First-principles data

At the PET-MAD-S 1.6 (machine-learned potential) level, Ag2Ca3Zn (space group P4/mmm, #123) shows a cell volume per atom of 24.8 Å3/atom.
At the DFT (LDA) level, Mg2SSe4Zn3 (space group P1, #1) shows a cell volume per atom of 23.0 Å3/atom.
At the r2SCAN+rVV10 level, MoS4Ta (space group Pmma, #51) shows a cell volume per atom of 18.9 Å3/atom.
According to N12, NiPtRu2Si4 (space group Amm2, #38) has a cell volume per atom of 12.9 Å3/atom.
At the PET-OMat-S (machine-learned potential) level, La2CuPd5Al (space group Cm) shows a cell volume per atom of 19.1 Å3/atom.
At the hybrid DFT (HSE06) level, Na4Se3S (space group P3m1) shows a cell volume per atom of 24.7 Å3/atom.
According to PET-OMat-S (machine-learned potential), AgCaGe2 (space group P21/m, #11) has a cell volume per atom of 21.9 Å3/atom.
At the SevenNet-l3i5 (machine-learned potential) level, Ba2SmCu3O6 (space group P4/mmm) shows a cell volume per atom of 15.5 Å3/atom.
According to DFT-PBEsol, 2H delafossite AlAuO2 has a cell volume per atom of 11.1 Å3/atom.
At the DFT (r2SCAN) level, TiPt6Zn (space group P4/mmm) shows a cell volume per atom of 14.9 Å3/atom.
At the MACE-MPA-0 (machine-learned potential) level, K4Na2PSb (space group Amm2, #38) shows a cell volume per atom of 34.2 Å3/atom.
Measurements on O2Ti (P42/mnm) find a volume of 10.41 Å³/atom (diffraction). According to DFT (r2SCAN), O2Ti-II (space group Pbcn, #60) has a cell volume per atom of 10.3 Å3/atom.